Calculated properties

* CeMoO₄Cl (Pc, monoclinic): revPBE+D3 atomic volume 15.5 Å3/atom [experimental value: volume 15.71 Å³/atom (297 K, diffraction)]
* La₄Cu₆MnS₁₀ (P1̄, triclinic): BEEF-vdW atomic volume 19.9 Å3/atom [experimental value: volume 19.36 Å³/atom (diffraction)]
* natalyite (NaVSi₂O₆): rev-vdW-DF2 enthalpy of formation -2.65 eV/atom
* NaBrO₃ (P2₁3, cubic): revPBE longitudinal sound speed c_l 3.32 km s⁻¹, transverse sound speed c_T 1.96 km s⁻¹, T_Debye 249 K [experimental value: longitudinal speed of sound 3.954 km/s (cubic, single crystal, 298 K, Hill average of single-crystal constants, adiabatic, ultrasonic pulse), transverse speed of sound 2.235 km/s (cubic, single crystal, 298 K, Hill average of single-crystal constants, adiabatic, ultrasonic pulse), Debye temperature 247 K]
* Cs₂AgBiCl₆ double perovskite (Fm3̄m, cubic): r2SCAN+rVV10, corrected for spin-orbit coupling enthalpy of formation -1.61 eV/atom
* Ta₄AlC₃ MAX phase: optB86b-vdW enthalpy of formation -0.64 eV/atom
* wulfenite (PbMoO4) (I41/a): revPBE (remark: the highest polar mode's) transverse optical phonon frequency at the Γ point 737 1/cm
* K₂EuSiSe₅ (P2₁/c, monoclinic): r2SCANh enthalpy of formation -1.31 eV/atom
* calcite-type VBO3 (R-3c), on the r2SCAN+U structure: G0W0@HSE06 calculated band gap 3.59 eV
* RbBa2P5O15 (Pc): r2SCAN calculated minimum direct energy gap 6.03 eV
* Tl₂TeBr₆ (P4/mnc, tetragonal), based on the r²SCAN-rVV10 crystal structure: LC-ωPBE calculated band gap 6.72 eV [experimental value: optical gap 2.06 eV (optical)]
* anatase TiO₂: vdW-DF3-opt2 enthalpy of formation -3.26 eV/atom [experimental value: formation enthalpy -940 kJ/mol (anatase, 298 K)]
* rock-salt KBr (Fm3̄m, cubic), based on the r²SCAN-rVV10 crystal structure: G0W0@r2SCAN, plus r2SCAN's shift by spin-orbit coupling calculated minimum direct energy gap 7.40 eV [experimental value: band gap 7.6 eV]
* antifluorite Be₂B (Fm3̄m, cubic): PBE effective isotropic shear modulus μ 113 GPa, isotropic modulus of elasticity E 270 GPa, isotropic Poisson ratio ν 0.193, elastic stiffness coefficient c11 263 GPa, elastic stiffness coefficient c12 89.1 GPa, elastic stiffness coefficient c13 89.1 GPa [experimental value: shear modulus 130 GPa (ceramic, contains BeO and BeB2 impurities, some porosity)]
* RuO₂ (P4₂/mnm, tetragonal): HSE06 lattice parameter a 4.497 angstrom, lattice constant c 3.096 angstrom [experimental value: a = 4.52, c = 3.12 Å (C4 (rutile) type)]
* pyrite-type NiS₂ (Pa3̄, cubic): HSE06 calculated band gap 2.30 eV [experimental value: band gap 0.27 eV]